C22H8F8 (P-1): theory against experiment

### Volume
| source | value | notes |
|---|---|---|
| r²SCAN+rVV10 | 10.16 Å³/atom | calculated |
| measured | 10.79 Å³/atom | 120 K, diffraction |